crystal  symmetry  case  method  remark  result  observed
MoGe2  Pnma  -  PET-OMAD-S (machine-learned potential)  -  volume 15.4 Å³/atom  volume = 15.65 Å³/atom (diffraction)
B19 IrW (100) surface  Pmma  8.9 Å thick  WC  -  density of states within about 0.2 eV of the Fermi level 0.798 states/eV per atom  -
Sc2S3  C2/m  (010) surface, 16.4 Å film  DFT-PBEsol  -  mean distance to the nearest neighbour 2.503 Å; distance between the film's outermost nuclei 14.60 Å; shortest distance between two atoms 2.427 Å  -
ordered TaAs0.75P0.25  C2  -  DFT-PBE  -  shear modulus (Hill average) 105.0 GPa; Young's modulus (Hill average) 264.3 GPa; highest zone-centre vibration of the computed cell 355.0 cm⁻¹; energy of mixing from TaAs and TaP in the I41md structure 11.57 meV/atom; Poisson's ratio (Hill average) 0.259; longitudinal speed of sound in a polycrystal 5.218 km/s  -
PdCrSb2  P-3m1  (10-10) surface, 3.5 Å film  DFT-PBEsol  -  density of states within about 0.2 eV of the Fermi level 0.658 states/eV per atom; spin polarisation near the Fermi level 33.59 %; largest spin moment on one atom 3.497 μB  -
CrGeTe2  Pnnm  -  DFT (LDA)  -  density of states within about 0.2 eV of the Fermi level 0.264 states/eV per atom; spin polarisation near the Fermi level 97.93 %; largest spin moment on one atom 3.785 μB  -
Pb6S5Se (10-10) surface  P-3m1  3.6 Å thick  DFT-HSE06  -  theoretical smallest direct gap 1.562 eV  -
InSc2N3 (100) surface  C2/m  14.2 Å thick  DFT-PBE  -  electron affinity 3.73 eV  -
TaSSe  P2_1/m  2D sheet, 3-layer-thick film  rev-vdW-DF2  -  work function 5.05 eV  -
A15 GaNb3  Pm-3n  -  DFT-r2SCAN  -  density of states within about 0.4 eV of the Fermi level 1.212 states/eV per atom  -
Ag2ReCl6  R-3  2D sheet, 1-layer slab  DFT-r2SCAN  -  largest spin moment on one atom 2.478 μB  -
Pt2Zr2GeSi (11-20) surface  R3m  8.7 Å thick  HSE06@PBE  doubtful: the step to a band edge, which was taken from another method's bands, may not hold here  ionization energy 3.95 eV  -